{"formula": "rutile TiO2", "sg": "P42/mnm, #136", "case": "[001] axis strained uniaxially by -0.8%", "measured": "unstrained TiO2 (rutile, P42/mnm): highest zone-centre phonon 826 cm⁻¹ (single crystal, B2g mode)", "xc": "DFT-PBE", "remark": "without LO-TO splitting", "highest zone-center phonon frequency [cm-1]": 771}
{"formula": "Ge3C", "sg": "P-4m2", "xc": "DFT (r2SCAN)", "remark": "without LO-TO splitting", "highest zone-center phonon frequency [cm-1]": 571}
{"formula": "rock-salt LaSb", "sg": "Fm-3m", "xc": "PET-OMat-S (machine-learned potential)", "remark": "without LO-TO splitting", "highest zone-center phonon frequency [cm-1]": 108}
{"formula": "ScTaO4", "sg": "I-4m2, #119", "xc": "MACE-MPA-0+D3(BJ) (machine-learned potential)", "remark": "without LO-TO splitting", "highest zone-center phonon frequency [cm-1]": 651}
{"formula": "GaSbSTe2", "case": "2D sheet", "xc": "DFT-PBE", "remark": "without LO-TO splitting", "highest zone-center phonon frequency [cm-1]": 237}
{"formula": "WMoN2", "sg": "P-6m2, #187", "xc": "PET-MAD-S 1.6 (machine-learned potential)", "remark": "without LO-TO splitting", "highest zone-center phonon frequency [cm-1]": 496}
{"formula": "lonsdaleite Ge", "measured": "highest zone-centre phonon 299 cm⁻¹ (4-layer polytype, powder, Raman)", "xc": "GFN1-xTB (tight binding)", "remark": "without LO-TO splitting", "highest zone-center phonon frequency [cm-1]": 232}
{"formula": "HgCdSe2", "sg": "P3m1, #156", "case": "3 GPa", "xc": "Stillinger-Weber (force field)", "remark": "without LO-TO splitting", "highest zone-center phonon frequency [cm-1]": 261}
{"formula": "SrLaAlO4", "sg": "I4mm, #107", "xc": "PET-OMat-S (machine-learned potential)", "remark": "without LO-TO splitting", "highest zone-center phonon frequency [cm-1]": 634}
{"formula": "Sn4SeS3", "sg": "Pm-3m, #221", "xc": "MACE-MPA-0 (machine-learned potential)", "remark": "without LO-TO splitting", "highest zone-center phonon frequency [cm-1]": 99}
{"formula": "zinc-blende ZnS", "sg": "F-43m, #216", "case": "strained +3.6% in shear between [001] and [110]", "measured": "unstrained ZnS (F-43m): highest zone-centre phonon 277.5 cm⁻¹ (16 K, Raman scattering)", "xc": "DFT-PBEsol", "remark": "without LO-TO splitting", "highest zone-center phonon frequency [cm-1]": 282}
{"formula": "PbTiO3", "sg": "R3m, #160", "case": "constrained to the BaTiO3 lattice", "measured": "unstrained PbTiO3 (tetragonal, P4mm): highest zone-centre phonon 794 cm⁻¹ (single crystal, A1(LO3) mode, Raman)", "xc": "DFT-PBE", "remark": "without LO-TO splitting", "highest zone-center phonon frequency [cm-1]": 572}